{"formula": "Fe6Co", "sg": "C2/m", "xc": "PET-OMat-S (machine-learned potential)", "formation energy from the elements [eV atom⁻¹]": 0.0}
{"formula": "PdCuAuSn", "sg": "Pmm2", "case": "-3.6% biaxial strain in the (100) plane", "xc": "r2SCAN meta-GGA", "d_max from Pd to its first coordination shell [Å]": 2.909, "lattice strain perpendicular to the (100) planes [%]": 4.573}
{"formula": "Ti2YScO6", "sg": "P3m1", "case": "P = 1.5 GPa", "xc": "DFT (PBE)", "lattice parameter a [Å]": 3.413, "lattice parameter c [Å]": 11.19, "density ρ [g/cm^3]": 4.789, "⟨dNN⟩ [Å]": 2.107, "distance from titanium to the closest atom in its first coordination shell [Å]": 2.000, "d_max from Ti to its first coordination shell [Å]": 2.077}
{"formula": "Pb2Bi", "sg": "P63/mmc", "xc": "DFT (PBE)", "average volume per atom [Å3/atom]": 33}
{"formula": "Ga7P4As3", "sg": "Cm", "xc": "PET-OMAD-S (machine-learned potential)", "remark": "without LO-TO splitting", "ω_max(Γ) [1/cm]": 363}
{"formula": "ordered AlSe0.5S0.5", "sg": "R3m", "case": "+2.4% biaxial (0001) strain at constant perpendicular cell length", "xc": "PBE+D3(BJ)", "CBM effective mass [m_0]": 0.49}
{"formula": "SrGeTeS6", "sg": "P-31c", "xc": "PET-OMAD-S (machine-learned potential)", "Voigt–Reuss–Hill shear modulus [GPa]": 17.97, "E_VRH [GPa]": 48.07, "highest phonon frequency at q = 0 for the cell used in the calculation [1/cm]": 366.6, "configurational energy (P312 ordering taken as zero) [meV atom⁻¹]": -0.027, "polycrystalline Poisson's ratio ν (Hill average)": 0.338, "isotropic aggregate VP [km/s]": 4.497}
{"formula": "ordered GeS0.5Te0.5", "sg": "Pm", "xc": "GLLB-SC", "directionally averaged hole effective mass (harmonic mean) [m_0]": 0.495}
{"formula": "Rh", "sg": "Fm-3m", "case": "P = 9 GPa", "experiment": "Rh (Fm-3m) at ambient pressure: band gap 0 eV (a metal, no gap)", "xc": "DFT (PBE)", "computed E_gap [eV]": 0.0}
{"formula": "rock-salt NiO", "experiment": "shear modulus 84 GPa (298 K, fully dense), Young's modulus 231.9 GPa (single crystal, 298 K), C11 334 GPa (read from graph), C12 125 GPa, C44 105 GPa (298 K, ultrasonic)", "xc": "DFT (PBE)", "remark": "not the ground state; doubtful", "electron spin polarization in an energy window around EF [%]": 9.08, "Voigt–Reuss–Hill shear modulus [GPa]": 50.18, "E_VRH [GPa]": 136.9, "C11 [GPa]": 221.7, "C12 [GPa]": 141.9, "C44 [GPa]": 58.50}
{"formula": "ordered CoGe0.25Si0.75", "sg": "R3", "case": "biaxial ε∥ = -1%, (10-10) plane", "xc": "DFT (PBEsol)", "lattice parameter c [Å]": 7.635, "density ρ [g/cm^3]": 7.574, "⟨dNN⟩ [Å]": 2.301, "distance from germanium to the closest atom in its first coordination shell [Å]": 2.328, "d_max from Ge to its first coordination shell [Å]": 2.765, "lattice strain perpendicular to the (10-10) planes [%]": 0.806}
{"formula": "MgNb2", "sg": "P63/mmc", "xc": "MACE-MPA-0 (machine-learned potential)", "min. optical phonon freq. at Γ (imag. as negative) [1/cm]": -39.22}